{"compound": "tetragonal AsMnO6Sr2", "space_group": "I4/m", "system": "substitutional H on the O site (HO) (site 1 of 2), site fraction 1/24", "method": "HSE06", "calculated widest gap near the Fermi level [eV]": 0.220, "calculated gap between filled and empty levels [eV]": 0.000, "net spin moment of the cell [μB]": 17, "largest spin moment on one atom [μB]": 4.143}
{"compound": "tetragonal CaMg6O8V", "space_group": "P4/mmm", "system": "neutral Mg vacancy (Vac(Mg)) (site 3 of 3), 32-atom host supercell", "method": "PBE0-1/3", "calculated widest gap near the Fermi level [eV]": 5.027, "calculated gap between filled and empty levels [eV]": 5.027, "net spin moment of the cell [μB]": 4, "largest spin moment on one atom [μB]": 1.635}
{"compound": "orthorhombic BaCuK2N6O12", "space_group": "Fmmm", "system": "neutral Ba-on-K antisite defect (BaK), 44-atom host supercell", "method": "PBEsol", "calculated widest gap near the Fermi level [eV]": 0.851, "calculated gap between filled and empty levels [eV]": 0.000}
{"compound": "BaTeI", "space_group": "C2/m", "system": "neutral I-on-Te antisite, 30-atom cell", "method": "HSE06", "calculated widest gap near the Fermi level [eV]": 1.632, "calculated gap between filled and empty levels [eV]": 0.000}
{"compound": "MgHgSeTe", "space_group": "Pmm2", "system": "P substituting for Te, 12.5% P", "method": "PBEsol", "calculated widest gap near the Fermi level [eV]": 0.475, "calculated gap between filled and empty levels [eV]": 0.000}
{"compound": "sillimanite (Al2O5Si)", "space_group": "Pnma", "system": "substitutional Ag on the Al site (AgAl) (4-fold site), site fraction 1/16", "method": "r2SCAN", "remark": "doubtful: the cell isn't fully relaxed", "calculated widest gap near the Fermi level [eV]": 4.809, "calculated gap between filled and empty levels [eV]": 0.812, "experimental value": "undoped Al2O5Si (Pnma): band gap = 9.1 eV (single crystal, XPS valence edge plus core-level electron energy loss onset)"}
{"compound": "tetragonal CdHgMgTe3", "space_group": "P-4m2", "method": "HSE06", "calculated widest gap near the Fermi level [eV]": 1.356, "calculated gap between filled and empty levels [eV]": 1.356}
{"compound": "monoclinic AsBaO5Pd", "space_group": "C2/c", "method": "HSE06", "calculated widest gap near the Fermi level [eV]": 1.669, "calculated gap between filled and empty levels [eV]": 0.000}
{"compound": "Gd2V2O7", "space_group": "P-1", "system": "neutral Gd vacancy (site 2 of 2), 44-atom cell", "method": "HSE06", "remark": "not the ground state; doubtful", "calculated widest gap near the Fermi level [eV]": 1.472}
{"compound": "monoclinic BiMg2Na3O6", "space_group": "C2/m", "method": "HSE06", "remark": "doubtful", "calculated widest gap near the Fermi level [eV]": 3.572}
{"compound": "orthorhombic O5Ta2", "space_group": "Cmmm", "system": "neutral C at an interstitial site (C(i)), 28-atom host supercell", "method": "r2SCAN", "calculated widest gap near the Fermi level [eV]": 2.236, "calculated gap between filled and empty levels [eV]": 2.236, "experimental value": "undoped O5Ta2 (phase not stated): band gap = 3.9 eV"}
{"compound": "GaAlBAs3", "space_group": "Imm2", "system": "neutral Al-on-Ga antisite, 54-atom cell", "method": "B3PW91", "calculated widest gap near the Fermi level [eV]": 2.062, "calculated gap between filled and empty levels [eV]": 2.062}